DFT results

With DFT (LDA), we obtain for In3GaAlN5 (space group R3m) a volume of 13.3 Å3/atom.
With DFT (LDA), we obtain for ZrAg2In (space group P4mm) a volume of 18.4 Å3/atom.
With r2SCAN0, we obtain for In$_{5}$As$_{4}$Sb (space group No. 160) (pressure: 1 GPa) a volume of 28.7 Å3/atom.
With DFT-r2SCAN, we obtain for Nb3Pb (space group Cmcm) a volume of 19.5 Å3/atom. Experimentally, Nb3Pb (Pm-3n) has a volume of 18.96 Å³/atom (diffraction).
Calculations on L10 TaIr with PBEsol+SOC yield a volume of 15.6 Å3/atom. When TaIr (Pmma) is measured, the volume is 15.47 Å³/atom (diffraction).
With WC, we obtain for Zr$_{2}$N (space group No. 136) a volume of 15.9 Å3/atom.
Calculations on CdHgS$_{2}$ (space group No. 26) with DFT-r2SCAN yield a volume of 25.7 Å3/atom.
Calculations on Ta$_{3}$Nb$_{2}$Ag (space group No. 123) with DFT-PBEsol yield a volume of 17.5 Å3/atom.
Calculations on Sn$_{3}$SiO$_{8}$ (space group No. 65) with rigid-ion Morse (force field) yield a volume of 11.0 Å3/atom.
With DFT-HSE06, we obtain for chalcopyrite CdGeAs2 (space group I-42d) (-1.5% uniaxial strain along [110]) a volume of 25.2 Å3/atom.
With MACE-MPA-0 (machine-learned potential), we obtain for LiCdAlTe3 (space group Cm) a volume of 32.4 Å3/atom.
With rVV10, we obtain for SnPt2Se6 (space group P-3m1) (at 8 GPa) a volume of 20.7 Å3/atom.
With DFT-r2SCAN, we obtain for Ti$_{3}$MoCuNi (space group No. 139) a volume of 14.5 Å3/atom.
With DFT-r2SCAN, we obtain for SrAgSi$_{3}$ (space group No. 107) (-1.2% isotropic strain within the (110) plane) a volume of 19.5 Å3/atom.
Calculations on Hg$_{6}$ZnS$_{2}$Se$_{5}$ (space group No. 160) with Stillinger-Weber (force field) yield a volume of 26.4 Å3/atom.
With optB88-vdW, we obtain for LaAu2ZnGa (space group F222) (remark: doubtful: it relaxed to a cell whose proportions differ from the given one's by over 8%) a volume of 21.6 Å3/atom.
With PET-MAD-S 1.6 (machine-learned potential), we obtain for BaCaAg2Te2F2 (space group P4mm) a volume of 23.0 Å3/atom.
Calculations on LaIrH$_{6}$ (space group No. 166) (-2.4% isotropic strain within the (11$\bar{2}$0) plane) with vdW-DF3-opt1 yield a volume of 8.8 Å3/atom.
Calculations on RbCdP (space group P-6m2) with DFT-PBEsol yield a volume of 29.4 Å3/atom.
With PET-OMat-S (machine-learned potential), we obtain for NiAgIn4 (space group P4/mmm) (at 1.5 GPa) a volume of 21.9 Å3/atom.
Calculations on Cs2BaCd2O4 (space group C2/m) with DFT-PBEsol yield a volume of 22.0 Å3/atom.
Calculations on CoNi$_{3}$Cu$_{2}$In$_{2}$ (space group No. 69) with PET-OMat-S (machine-learned potential) yield a volume of 13.3 Å3/atom.
With DFT-PBEsol, we obtain for SnGeSiN$_{4}$ (space group No. 74) a volume of 10.4 Å3/atom.
With DFT-PBEsol, we obtain for B$_{3}$P$_{2}$Bi (space group No. 156) a volume of 14.2 Å3/atom.